DFT results

Q: What does rVV10 give for a neutral v_Te center (site 3 of 4) in Mo₃WTe₈ [Pmm2] (24-atom cell)?
A: The computed energy gap between occupied and unoccupied states is 0.157 eV.

Q: What does DFT-PBEsol give for a neutral Te_S center in Cd₂STe [R3m] (28-atom cell)?
A: The computed energy gap between occupied and unoccupied states is 0.151 eV.

Q: What does mBJ give for a neutral Asᵢ center in Al₂PAs [R3m] (28-atom cell)?
A: The computed energy gap between occupied and unoccupied states is 0.336 eV.

Q: What does r²SCAN+rVV10 give for a Mn_Si center in Ge₄Si [I4̄m2] (1 in 6)?
A: The computed energy gap between occupied and unoccupied states is 0.000 eV.

Task: estimate the DFT-PBE result for Ga3AlAs2Sb2 [R3m].
Answer: computed energy gap between occupied and unoccupied states 0.000 eV

Q: What does r²SCAN+rVV10 give for a Sb_Se center (site 6 of 6) in MoW₃S₂Se₆ [P3m1] (16.7% Sb)?
A: The computed energy gap between occupied and unoccupied states is 0.000 eV.

Task: estimate the r²SCAN+rVV10 result for BiSb₃Se₃Te₃ [Cm].
Answer: computed energy gap between occupied and unoccupied states 0.104 eV

Task: estimate the DFT-PBEsol result for CrMnO4 [P21/m].
Answer: computed energy gap between occupied and unoccupied states 0.000 eV

Q: What does DFT-PBE give for a neutral v_As center (next to 4 In) in GaIn₅P₄As₂ [P1] (24-atom cell)?
A: The computed energy gap between occupied and unoccupied states is 0.000 eV.

Q: What does DFT-PBE give for a neutral Sn-on-Si antisite (next to 1 Ge, 2 Si and 1 Sn) in SnGeSi6 [P-42m] (32-atom cell)?
A: The computed energy gap between occupied and unoccupied states is 0.066 eV.

Task: estimate the rSCAN result for In₂PSb [P3m1].
Answer: computed energy gap between occupied and unoccupied states 0.000 eV

Experiment gives undoped CrBiO3 (monoclinic distorted perovskite, C2/c) a band gap of 1.4 eV (powder, soft X-ray emission and absorption).
Q: What does DFT-PBE give for a neutral v_O center (2-fold site) in CrBiO₃ [R32] (30-atom cell)?
A: The computed energy gap between occupied and unoccupied states is 0.193 eV and the computed widest gap in the density of states around EF is 0.225 eV.

Task: estimate the PBE0 result for a neutral v_Ti center (site 2 of 2) in Ti₂NiCoO₆ [R3] (40-atom cell) (remark: not the ground state).
Answer: computed energy gap between occupied and unoccupied states 3.160 eV, total spin magnetic moment of the cell 20 μB and largest local magnetic moment (spin contribution) 2.941 μB

Task: estimate the DFT (LDA) result for a Bi_Pb center in PbSiC₂ [R3m] (under -1% of biaxial strain in the (0001) plane (on the ordered crystal's own axes), 25% Bi).
Answer: computed energy gap between occupied and unoccupied states 0.000 eV

Q: What does DFT-PBE give for a neutral v_N center (site 8 of 8) in HfSi₂N₄ [Pm] (28-atom cell)?
A: The computed energy gap between occupied and unoccupied states is 0.000 eV.

Task: estimate the r²SCAN+rVV10 result for a Fe_Ge center in Zn₂SiGeAs₄ [I4̄] (1 in 4).
Answer: computed energy gap between occupied and unoccupied states 0.000 eV